First-principles data

PtNiAl3 (P3m1), neutral Al vacancy (site 1 of 9), 45-atom cell
functional: DFT-r2SCAN
mean outward relaxation of the nearest neighbours around the defect: -0.017 Å
displacement d$_{max}$ of the most displaced host atom: 0.029 Å

Mo$_2$IrCo (#123)
functional: PET-OMat-S (machine-learned potential)
ΔH$_f$: -0.12 eV atom⁻¹

RuRh$_2$Pt$_6$ (#12)
functional: DFT-PBEsol
computed energy band gap: 0.00 eV

ordered MoS$_{1.5}$Te$_{0.5}$ (#10), sheet, 2L
functional: HSE06+D3
computed direct band gap: 1.985 eV

La$_3$Te$_2$S (#164), substitutional phosphorus impurity at the tellurium site, substitution level 1/8
functional: r2SCAN+SOC
average DOS within approximately ±0.4 eV of the Fermi level: 0.579 states/eV per atom

Pb6Se5Te (P-3m1), Bi substituting for Pb (site 1 of 3), 1 in 18
functional: optB88-vdW
remark: doubtful: it includes the strain energy of another functional's geometry
substitution energy: 1.11 eV

wurtzite InAs, substitutional titanium impurity at the indium site, substitution level 1/18
functional: DFT-r2SCAN
remark: doubtful: the moment doesn't fit the electron count, so bands are partly filled on this k-mesh
computed largest spacing between adjacent energy levels near the Fermi level: 0.488 eV
computed energy of the lowest unoccupied state relative to the highest occupied state: 0.000 eV
lab value: InAs (wurtzite, P63mc): band gap = 0.44 eV (nanostructure, 300 K, polarized photocurrent spectroscopy)

Cs$_5$Nb$_2$S$_4$Br$_9$ (#71), neutral niobium-on-bromine antisite (site 1 of 3), supercell of 40 atoms
functional: DFT-r2SCAN
net spin magnetization integrated over the cell: 6 μ_B

Mg2Hf2Pt3 (R3m), Cd substituting for Mg (13-fold site), 1 in 8
functional: r2SCAN-L
remark: doubtful: it includes the strain energy of another functional's geometry
substitution energy: 0.78 eV

PbB$_2$O$_3$F$_2$ (#157)
functional: DFT (LDA)
computed direct band gap: 5.304 eV

Co$_4$InSe$_8$ (#216), substitutional tin impurity at the indium site, substitution level 1/4
functional: DFT-HSE06
average DOS within approximately ±0.4 eV of the Fermi level: 0.277 states/eV per atom

Al5As4Sb (Cm), Si substituting for As (site 2 of 4), 1 in 20
functional: DFT (LDA)
computed largest spacing between adjacent energy levels near the Fermi level: 1.089 eV
computed energy of the lowest unoccupied state relative to the highest occupied state: 0.000 eV

AgPbAsS3 (P21/c)
functional: DFT-HSE06
computed direct band gap: 2.102 eV

Mg3La4Ge (P4/mmm), Cd substituting for Mg (14-fold site), 1 in 12
functional: r2SCAN+SOC
substitution energy: -0.53 eV

BaCu$_2$GeS$_3$Se (#1)
functional: DFT-r2SCAN
a: 6.173 Å
lattice parameter b: 6.265 Å
length of lattice vector c: 6.290 Å

NiAs-type AlAs (#194)
functional: v2-sregTM
average DOS within approximately ±0.4 eV of the Fermi level: 0.205 states/eV per atom

VCo2B4 (Immm)
functional: PET-OMat-S (machine-learned potential)
atomic volume: 7.8 Å3/atom

Ti$_6$InGaSe (#216)
functional: r2SCAN+SOC
atomic volume: 18.3 Å3/atom

Mg$_5$La$_6$Ag (#65), (010) surface, slab thickness = 16.5 Å
functional: DFT-PBEsol
work function φ: 3.12 eV

SrRhCoSi2 (I-4m2), (100) surface, 4.0 Å film
functional: HISS
remark: doubtful: it includes the strain energy of another functional's geometry
specific surface energy: 1.73 J/m^2

Ba$_2$CuO$_3$ (#71), substitutional yttrium impurity at the barium site, Y doping level: 10%
functional: MS0
average DOS within approximately ±0.4 eV of the Fermi level: 0.168 states/eV per atom

Pd3AuSn (C2/c), (001) surface, 6.9 Å film
functional: DFT-r2SCAN
work function φ: 4.83 eV

ordered Hf$_{1.5}$Zr$_{0.5}$WSi$_3$C$_6$ (#157)
functional: PET-OMat-S (machine-learned potential)
isotropic aggregate V$_S$: 3.048 km/s
θ$_D$ from the mean sound velocity: 435.8 K

Pd$_2$Cu (#139), (001) surface, slab thickness = 11.0 Å
functional: DFT-HSE06
computed energy band gap: 0.00 eV

Ti$_3$MoC$_3$N (#160), (11$\bar{2}$0) surface, slab thickness = 4.5 Å
functional: r2SCAN+SOC
computed energy band gap: 0.00 eV

Mg$_5$NiO$_6$ (#12), neutral magnesium vacancy (site 1 of 3), supercell of 36 atoms
functional: PBEsol+SOC
net spin magnetization integrated over the cell: 4.018 μ_B
max. atomic spin moment m$_s$: 1.211 μ_B
maximum absolute local orbital moment: 0.106 μ_B

Sr$_2$ZnPAs, (100) film, ≈14-Å-thick layer with the outermost P substituted by Sb, indices in the ordered crystal's lattice basis
functional: DFT-PBEsol
work function φ: 3.38 eV

WP2 (C2/m)
functional: PET-OMat-S (machine-learned potential)
ΔH$_f$: -0.37 eV atom⁻¹

perovskite YTiO3 (Pnma), Ge substituting for O (4-fold site), 1 in 24
functional: DFT-r2SCAN
substitution energy: 8.52 eV

ZrCoPt$_2$, (100) film, t$_{film}$ ≈ 8 Å, surface ∥ parent {110}_tet, Fe replacing the outermost Co
functional: DFT-HSE06
average DOS within approximately ±0.2 eV of the Fermi level: 0.343 states/eV per atom
spin polarisation in the vicinity of the Fermi level: -4.06 %
max. atomic spin moment m$_s$: 3.582 μ_B

Pt$_2$PdNi$_3$ (#156), (11$\bar{2}$0) surface, slab thickness = 6.7 Å
functional: WC
remark: doubtful: it includes the strain energy of another functional's geometry
specific surface energy: 2.38 J/m^2

Ga4BP5 (R3m), (11-20) surface, 3.7 Å film
functional: HISS
computed energy band gap: 2.66 eV